compound	symmetry	case	theory	remark	result	experiment
cubic Sr-In compound SrIn$_5$	#216	-	PET-OMAD-S (machine-learned potential)	-	volume 27.5 Å³/atom	-
tetragonal Al$_3$CuP$_2$Se$_2$	#115	+2% (001) biaxial strain, out-of-plane dimension fixed	r²SCAN	doubtful	mean electronic relative permittivity 7.201; long-wavelength refractive index (mean over directions) 2.683	-
Zr3HfCN3	Amm2	-	LDA (VWN)	-	density of states within about 0.2 eV of the Fermi level 0.281 states/eV per atom	-
CdI2-type hafnium(IV) sulfide	-	+3% [1$\bar{1}$00] uniaxial strain	HSE06+D3(BJ)	-	calculated band gap 1.83 eV	unstrained HfS2 (P-3m1): band gap = 1.7 eV
tetragonal Pt-Au-In compound Pt$_2$AuIn	#123	-	r²SCAN	-	elastic constant C13 165.7 GPa; elastic constant C33 255.1 GPa; elastic constant C44 76.13 GPa; Poisson's ratio (Hill average) 0.352; longitudinal speed of sound in a polycrystal 3.973 km/s; transverse speed of sound in a polycrystal 1.897 km/s	-
chalcopyrite ZnSiP2	I-42d	-1% uniaxial strain along [110]	vdW-DF2	-	volume 20.4 Å³/atom	-
tetragonal Ir-Ni-Ag compound Ir$_{10}$NiAg	#139	-	HSE	-	calculated band gap 0.00 eV	-
CsCl-type cobalt monosilicide	#221	-0.5% [001] uniaxial strain	PBEsol+DMFT	-	largest lasting moment of a d shell in the paramagnet 0.255 μB; largest instantaneous moment of a d shell 1.312 μB; mass enhancement of the quasiparticles 1.451	-
rhombohedral GeMg$_2$Se$_6$Sn	#146	-	SevenNet-l3i5 (machine-learned potential)	without LO-TO splitting	top optical phonon 215 cm-1	-
monoclinic barium tungsten arsenide (BaWAs$_3$)	#12	external pressure of 1.5 GPa	r²SCAN	-	lattice constant a 17.00 Å; lattice constant b 4.563 Å; lattice constant c 7.328 Å; density 6.455 g/cm³; mean distance to the nearest neighbour 2.587 Å; shortest distance from As to its first shell of neighbours 2.379 Å	-
cubic dicopper antimonide	#225	keeping the Rh$_2$Sb lattice	r2SCAN+D3(BJ)-ATM	-	density of states within about 0.2 eV of the Fermi level 0.353 states/eV per atom; mean Fermi velocity 9.540 10⁵ m/s	-
trigonal Ba-Mg-Zn-Al compound BaMgZn$_2$Al$_2$	#164	-	PBEsol+D3(BJ)	-	density of states within about 0.2 eV of the Fermi level 0.425 states/eV per atom	-